Simulation summary

GGA-PBE gives monoclinic PbS₂O₅ (P2₁/c) ((001) plane strained biaxially by +1%) a mh* (harmonic average over directions) of 1.582 m_0. r2SCAN+rVV10 predicts that MgSnS2 (P4/nmm) has a mh* (harmonic average over directions) of 1.173 m_0. GGA-PBEsol gives TiRuO4 (P21/c) a magnetic moment of 0.07 μ_B/atom. PET-OMat-S (machine-learned potential) predicts that SC16 AlAs has a Vickers hardness HV from an empirical formula of 5.577 GPa, a longitudinal wave velocity of the polycrystalline aggregate of 5.383 km s⁻¹, a polycrystalline shear wave velocity of 3.073 km s⁻¹ and a ΘD (elastic) of 364.9 K. Experiment gives AlAs (F-43m) a Knoop hardness of 5 GPa and a longitudinal speed of sound of 5.7 km/s (approximate, derived from GaAs/AlAs superlattice line frequencies with elastic model, along growth axis, Raman folded acoustic phonons). Experiment gives AlAs (sphalerite, F-43m) a Debye temperature of 417 K. GGA-PBE gives tetragonal Cu₂PbPAs (P4mm) (at 6 GPa) a calculated energy gap of 0.00 eV. GGA-PBEsol predicts that NiB (Cmcm) (+0.75% uniaxial strain along [001]) has an average volume per atom of 7.9 Å³/atom. Experimentally, unstrained NiB (Cmcm) has a volume of 8.02 Å³/atom (diffraction). PBE+U gives rhombohedral BiCrO₃ (R32) (-2% [0001] uniaxial strain) a calculated energy gap of 1.18 eV. In experiments on unstrained BiCrO3 (C2/c), the band gap is 2.7 eV (approximate value). GW (G₀W₀@PBE) gives trigonal ordered W₀.₅Mo₀.₅S₁.₅Se₀.₅ (P3m1) (+2.4% biaxial (0001) strain at constant perpendicular cell length) a calculated energy gap of 1.03 eV. GGA-PBE gives monoclinic ordered Sn₀.₅Si₁.₅GeC (Cm) a N(E) within ~0.2 eV of EF of 0.241 states/eV per atom. DFT-LDA predicts that monoclinic ordered TaW₀.₅Mo₀.₅S₄ (Cm) (+4.5% shear, axes [010] and [100]) has a N(E) within ~0.4 eV of EF of 0.412 states/eV per atom, a strain energy of 2.114 meV per atom and a τ_shear of 0.797 GPa. vdW-DF-cx gives cubic Cu₂NiAl (Fm3̄m) (at 6 GPa) a N(E) within ~0.2 eV of EF of 0.392 states/eV per atom and a Fermi-surface average of vF of 8.179 10⁵ m/s. DFT-LDA predicts that PbSnO2 (R3m) (+3% biaxial strain in the (0001) plane) has an average volume per atom of 18.0 Å³/atom. GGA-PBEsol gives rhombohedral ordered AlP₀.₅As₀.₅ (R3m) ((0001) plane strained biaxially by +2.4%) a length of lattice vector a of 4.036 Å, a unit cell dimension c of 19.07 Å, a D_calc of 2.960 g/cm³, a mean nearest-neighbour (NN) spacing of 2.411 Å, a shortest bond length from Al to its first coordination sphere of 2.373 Å and a longest center-to-vertex distance in the Al coordination polyhedron of 2.468 Å. GGA-PBEsol predicts that hexagonal LiFeN (P6₃mc) (-0.75% [0001] uniaxial strain) (remark: without LO-TO splitting) has a highest phonon wavenumber at q = 0 (without LO–TO splitting) of 751 1/cm. r2SCAN+SOC predicts that Sr2CuCl4I2 (I4/mmm) (at 3 GPa) has a N(E) within ~0.2 eV of EF of 0.251 states/eV per atom. rev-vdW-DF2 gives monoclinic ordered HfS₁.₂Se₀.₈ (Cm) ((001) plane strained biaxially by -2%) a mh* (harmonic average over directions) of 0.273 m_0. PET-OMAD-S (machine-learned potential) gives Ge3Si (P-4m2) an enthalpy of formation of 0.01 eV/atom. GGA-PBEsol predicts that orthorhombic Pt₄Ni₂Ge₃ (Amm2) (+1% [001] uniaxial strain) (remark: doubtful) has a N(E) within ~0.2 eV of EF of 0.276 states/eV per atom. GGA-PBE predicts that monoclinic V₃Mn₂SbAs₃ (P2/m) has an enthalpy of formation of -0.32 eV/atom. GGA-PBEsol predicts that TaSi5C6 (P3m1) (-2.4% biaxial strain in the (11-20) plane) has a N(E) within ~0.4 eV of EF of 0.177 states/eV per atom, a strain energy of 20.69 meV per atom and a direction-averaged in-plane stress σip (positive for tension) of -12.79 GPa. PW91 predicts that an ultrathin sheet of GeSSe (strained -1.5% along both in-plane axes) (remark: doubtful: the gap is so narrow that the bands may be crossed or inverted) has a calculated lowest direct band-gap energy E_dir of 0.688 eV. r2SCAN meta-GGA predicts that Li4Hg2SiGeO8 (Pm) has an average electron effective mass of 0.36 m_0. HSE06@PBE gives Cs2KYCl6 (Fm-3m) a calculated energy gap of 6.59 eV. rev-vdW-DF2 gives CdI2-type FeBr₂ (-2% [112̄0] uniaxial strain) a N(E) within ~0.2 eV of EF of 0.913 states/eV per atom, a Fermi-surface average of vF of 1.267 10⁵ m/s, a DOS spin polarization near EF of -100 %, a largest atomic spin magnetic moment of 3.447 μB, a strain energy of 1.853 meV per atom and a uniaxial stress (+ tensile, − compressive) of -1.231 GPa. When unstrained FeBr2 (CdI2-type, P-3m1) is measured, the ordered moment is 4.4 μB (for Fe).